{"compound": "NaVO3", "space_group": "Amm2", "method": "r2SCAN+U", "computed smallest direct gap [eV]": 2.81, "observed": "NaVO3 (C2/c): band gap = 3.1 eV (powder, 295 K, diffuse reflectance)"}
{"compound": "ordered Ge0.25Si0.75C", "space_group": "Pmn21", "method": "r2SCAN meta-GGA", "computed bandgap [eV]": 2.72}